Relaxed structures from a DFT study of interstitial P in ZnInGaO4 (R3m)

They can include metastable forms and reference structures, such as a clean host or a free molecule. Learned potentials proposed many of the starting structures, and made any amorphous part.

A periodic cell (Ga9In9O36PZn9, charge +1), relaxed in r2SCAN with forces of up to 0.25 eV/Å left:
64
Lattice="-4.966 -8.6013 0 4.966 -8.6013 0 -1.6553 -4.7785 8.5883" pbc="T T T"
Zn 0.249 -11.305 0.014
O -1.826 -12.559 0.148
Zn 3.277 -6.472 0.345
O -1.73 -6.615 0.546
O -0.025 -3.762 0.544
O 1.764 -12.366 0.601
O -3.285 -9.549 0.554
O -0.046 -9.477 0.594
O 3.289 -9.473 0.574
O 1.446 -6.795 0.628
O 0.141 -15.441 0.66
O -0.071 -11.478 2.341
O -1.668 -14.321 2.369
O -3.229 -11.481 2.397
Ga 1.671 -12.355 2.541
Ga -3.291 -9.544 2.518
Ga -0.044 -9.524 2.53
O -1.668 -8.539 2.525
Ga 1.559 -6.657 2.546
Ga -1.695 -6.615 2.493
O -0.041 -5.657 2.502
Ga 0.016 -3.76 2.493
O 0.012 -17.221 2.588
Ga 0.065 -15.297 2.585
O 1.638 -14.237 2.553
Ga -1.654 -12.446 2.592
O 3.333 -11.4 2.563
Ga 3.314 -9.51 2.555
O 1.635 -8.578 2.647
O -3.294 -15.119 4.445
O -4.907 -12.343 4.431
O -1.679 -6.6 4.428
O -1.656 -18.102 4.522
O -0.011 -15.211 4.459
O -1.632 -12.375 4.483
O 1.629 -12.264 4.484
O -0.029 -9.569 4.472
O -3.298 -9.54 4.461
In 1.581 -8.402 5.347
In 1.652 -14.256 5.512
In 3.364 -11.419 5.478
In -1.695 -8.52 5.505
In -0.032 -5.611 5.517
In 0.007 -17.128 5.565
In -1.629 -14.21 5.588
In -3.285 -11.402 5.576
In -0.02 -11.397 5.605
O -0.148 -7.465 6.531
O -3.324 -13.301 6.611
O 0.05 -13.279 6.603
O -4.931 -10.477 6.573
O -1.644 -10.424 6.622
O -3.298 -7.56 6.585
O -1.669 -4.68 6.574
O -1.35 -15.921 6.687
O 1.614 -10.849 7.008
P -2.661 -17.966 7.458
Zn -0.098 -19.012 8.529
Zn 1.683 -16.171 8.536
Zn -0.063 -13.438 8.523
Zn -0.109 -7.567 8.466
Zn -1.605 -4.86 8.519
Zn -3.343 -13.287 8.568
Zn -1.737 -10.446 8.579

A periodic cell (Ga9In9O36PZn9, charge +3), relaxed in r2SCAN with forces of up to 0.17 eV/Å left:
64
Lattice="-4.966 -8.6013 0 4.966 -8.6013 0 -1.6553 -4.7785 8.5883" pbc="T T T"
O 1.588 -12.422 0.113
Zn -0.375 -11.165 0.271
Zn -3.241 -6.122 0.274
O -3.305 -9.52 0.532
O 1.701 -6.626 0.542
O -0.054 -3.797 0.542
O -0.031 -15.424 0.59
O -1.823 -12.347 0.576
O 3.304 -9.566 0.553
O 0.015 -9.382 0.566
O -1.503 -6.687 0.595
O 1.666 -14.271 2.362
O 0.028 -11.453 2.352
O 3.197 -11.514 2.419
Ga -0.031 -15.264 2.502
O -1.643 -14.284 2.466
Ga -1.714 -12.395 2.524
O -3.365 -11.448 2.539
Ga -3.281 -9.557 2.467
Ga 3.281 -9.574 2.486
Ga 0.005 -9.477 2.549
O -1.661 -8.565 2.511
O 1.668 -8.553 2.543
Ga 1.692 -6.645 2.502
Ga -0.042 -3.787 2.507
Ga -1.586 -6.663 2.572
O 0.054 -5.683 2.615
O 0.008 -17.205 2.662
Ga 1.602 -12.423 2.691
O -1.673 -18.197 4.443
O 0.001 -15.151 4.425
O -1.609 -12.377 4.432
O -3.217 -9.607 4.437
O -0.035 -9.591 4.447
O -3.203 -15.286 4.518
O 1.584 -12.446 4.537
O -5 -12.303 4.513
O -1.675 -6.639 4.47
In 0.101 -17.131 5.063
In 1.602 -8.622 5.428
In -1.633 -14.249 5.507
In -3.266 -11.464 5.464
In 3.238 -11.477 5.52
In 0.009 -5.702 5.5
In 1.662 -14.324 5.632
In -0.035 -11.451 5.627
In -1.641 -8.57 5.55
O -3.347 -7.659 6.501
O -0.039 -13.394 6.629
O -3.308 -13.329 6.568
O -1.709 -10.494 6.596
O 1.615 -10.49 6.559
O 0.032 -7.616 6.553
O -1.634 -4.737 6.595
O -0.167 -18.774 6.722
O -1.452 -16.521 6.675
P -1.085 -17.783 7.628
Zn -3.324 -13.325 8.534
Zn -1.58 -10.457 8.542
Zn -3.282 -7.608 8.466
Zn -0.117 -7.599 8.511
Zn -1.682 -4.849 8.531
Zn -3.264 -19.043 8.559
Zn 0.046 -13.295 8.581
